K2CoCl4 [#11] by r2SCAN+U → volume 28.9 Å³ per atom [lab value: K2CoCl4 (P21/c): volume 28.35 Å³/atom (diffraction)]
wolframite-type FeVO4 by r2SCAN+U → volume 9.9 Å³ per atom [lab value: FeVO4 (Cmcm): volume 11.86 Å³/atom (diffraction)]
CsAgCl2 [Cmcm] by r2SCAN → volume 30.1 Å³ per atom [lab value: volume 29.84 Å³/atom (diffraction)]
Na2Pb2Se3 [#15] by r2SCAN+rVV10 → volume 29.7 Å³ per atom
LiLaSiS4 [#40] by HSEsol → volume 21.3 Å³ per atom
Mn2Fe2SiP [#11] by r2SCAN → volume 11.9 Å³ per atom
Sc(OH)2Br [#12] by r2SCAN+rVV10 → volume 14.5 Å³ per atom
YRh2Bi [#225] by r2SCAN → volume 19.1 Å³ per atom
BaSrPb [F-43m] by r2SCAN → volume 47.5 Å³ per atom
MnIrGe [Pnma] by r2SCAN → volume 15.2 Å³ per atom
CsCuZnSe2 [#66] by r2SCAN+rVV10 → volume 24.5 Å³ per atom
Cs3LaF6 [#148] by r2SCAN → volume 27.9 Å³ per atom